Gd2Cu(SeO3)4 (P21/c): calculated and measured properties

### Volume
| source | value | notes |
|---|---|---|
| r2SCAN+U | 14.72 Å³/atom | calculated |
| r2SCAN | 14.71 Å³/atom | calculated |
| expt. | 14.70 Å³/atom | diffraction |